{"compound": "Pt", "space_group": "Fm-3m, #225", "system": "(001) facet, 17.9 Å thick", "method": "WC", "theoretical band gap Eg [eV]": 0.00, "experiment": "bulk Pt (Fm-3m): band gap = 0 eV (a metal, no gap)"}
{"compound": "InN", "space_group": "F-43m", "system": "(110) surface, 3.5 Å film", "method": "BLYP", "E_surf [J/m²]": 0.87}
{"compound": "6R-TaS2", "space_group": "R3m", "system": "neutral S vacancy (site 3 of 4), 24-atom cell, S-rich", "method": "r²SCAN", "remark": "doubtful: it includes the strain energy of another functional's geometry", "energy of formation [eV]": 3.25}
{"compound": "ZrO2", "space_group": "Pca21", "system": "neutral O vacancy (4-fold site), 24-atom cell, Zr-rich", "method": "MACE-MPA-0 (machine-learned potential)", "energy of formation [eV]": 0.78}
{"compound": "Ru3Co4", "space_group": "C2/m, #12", "system": "(100) facet, 4.1 Å thick", "method": "r²SCAN", "WF [eV]": 4.82}
{"compound": "GaAlO3", "space_group": "R-3, #148", "system": "(0001) facet, 13.3 Å thick", "method": "HSE06@PBE", "ionization potential (IP) [eV]": 7.93}
{"compound": "PdPt3S3Te", "space_group": "Pm, #6", "system": "Fe incorporated on the Pt sublattice (Fe_Pt) (next to 2 S and 2 Te), x_Fe = 8.33%", "method": "r²SCAN", "remark": "doubtful: the moment doesn't fit the electron count, so bands are partly filled on this k-mesh", "M_tot per cell [Bohr magnetons]": 3.874, "maximum spin magnetic moment on a single atom [Bohr magnetons]": 2.911}
{"compound": "Ti2NF2Br", "space_group": "Pmmm, #47", "method": "PBE", "remark": "doubtful: it includes the strain energy of another functional's geometry", "ΔEf [eV atom⁻¹]": -2.19}
{"compound": "VOCl", "space_group": "Pmmn, #59", "method": "PBE+D3(BJ)", "cell volume per atom [Å³ per atom]": 16.1, "experiment": "volume = 16.44 Å³/atom (diffraction)"}
{"compound": "Al6C3N2", "space_group": "R-3m, #166", "system": "S incorporated on the N sublattice (S_N), substitution level 1/6", "method": "WC", "remark": "doubtful: the moment doesn't fit the electron count, so bands are partly filled on this k-mesh", "M_tot per cell [Bohr magnetons]": 0.625, "maximum spin magnetic moment on a single atom [Bohr magnetons]": 0.071}
{"compound": "Ag2S", "space_group": "Cmcm", "system": "(100) surface, 4.6 Å film", "method": "PBE", "E_vac − E_CBM [eV]": 3.46, "experiment": "Ag2S (P21/c): electron affinity = 3.66 eV"}
{"compound": "TiNiCu", "space_group": "I4mm, #107", "system": "neutral Cu monovacancy (V_Cu), pure-element reservoirs, 27-atom supercell", "method": "PET-OMat-S (machine-learned potential)", "energy of formation [eV]": 1.37}